Calculated properties

| formula | symmetry | expt. | method | remark | computed band gap E_g [eV] |
|---|---|---|---|---|---|
| PdGa5Al3O14 | P1, No. 1 | - | DD-r²SCANH with spin-orbit coupling | - | 3.9 |
| Na2Al2SnAs4 | P-421m | - | DFT-HSE06 | - | 0.2 |
| scandium aluminate perovskite | Pnma, No. 62 | - | r²SCAN0 | - | 7.8 |
| ordered Hf0.75Ti0.25O2 | I-42m, No. 121 | - | DFT-HSE06 | - | 5.2 |
| Na4MgWN4 | I222, No. 23 | - | DFT-HSE06 | - | 2.9 |
| SrSnF6 | P-31c, No. 163 | - | DFT-HSE06 | - | 7.8 |
| Mg2TiSnAs4 | I-42m, No. 121 | - | HSE06+D3 | - | 0.7 |
| Cu3Zn2SbO6 | C2/m, No. 12 | - | DFT-HSE06 | - | 1.9 |
| SmAgTe2 | P-421m, No. 113 | - | DFT-HSE06 | 4f levels left out | 1.4 |
| Tl2MoO6 | P2/c, No. 13 | - | DFT-HSE06 | - | 2.6 |
| Ag2CdGeO4 | I-42m, No. 121 | - | DFT-r2SCAN | - | 0.2 |
| CsScWO3F4 | P1, No. 1 | - | DFT-HSE06 | - | 4.6 |
| Cs2Pd3Te4 | Fmmm, No. 69 | - | DD-r²SCANH with spin-orbit coupling | - | 1.3 |
| NaAu3Hf2O6 | C2/m, No. 12 | - | an optimally tuned hybrid with spin-orbit coupling | - | 3.4 |
| ordered In0.2Al0.8N | I-4, No. 82 | In0.2Al0.8N (alloy, P63mc): band gap 4.44 eV (film, in the basal plane, 300 K, spectroscopic ellipsometry) | r²SCANh | - | 4.1 |
| SrGeOSe2 | P212121 | band gap 3.16 eV (UV-vis diffuse reflectance) | DFT-HSE06 | - | 3.4 |